First-principles data

- GaSe in P-6m2, sheet, 1 layer: optB86b-vdW VBM depth below vacuum 6.01 eV; vs experiment: GaSe (P-6m2): ionisation energy = 5.4 eV (ultraviolet photoemission in ultrahigh vacuum)
- LaBO3 in Pnma, (010) surface, 10.2 Å film: PBE+D3 VBM depth below vacuum 6.18 eV
- HfTiO4 (hafnium titanate) in P2/c, #13, (001)-oriented surface, 7.6 Å slab: GGA-PBEsol VBM depth below vacuum 6.11 eV
- AlN (aluminium nitride), (10-10)-oriented surface, 10.8 Å slab: GGA-PBE VBM depth below vacuum 5.64 eV; vs experiment: AlN (P63mc): ionisation energy = 9.5 eV (air-exposed epitaxial film, unchanged after sputter and anneal, synchrotron ARUPS)
- BInP2 in P3m1, #156, (11-20)-oriented surface, 7.2 Å slab: optB86b-vdW VBM depth below vacuum 5.01 eV
- SeTeW in P63mc, #186, 2D form, 1-layer: DFT-LDA (remark: doubtful) VBM depth below vacuum 5.29 eV
- BaS in P63/mmc, (11-20) surface, 8.7 Å film: GGA-PBE VBM depth below vacuum 4.10 eV; vs experiment: BaS (cubic, Fm-3m): ionisation energy = 4.9 eV (298 K, photoelectric threshold)
- ZnTe (zinc telluride), (110)-oriented surface, 8.6 Å slab: GGA-PBEsol VBM depth below vacuum 5.18 eV; vs experiment: ionisation energy = 5.76 eV ((110) face)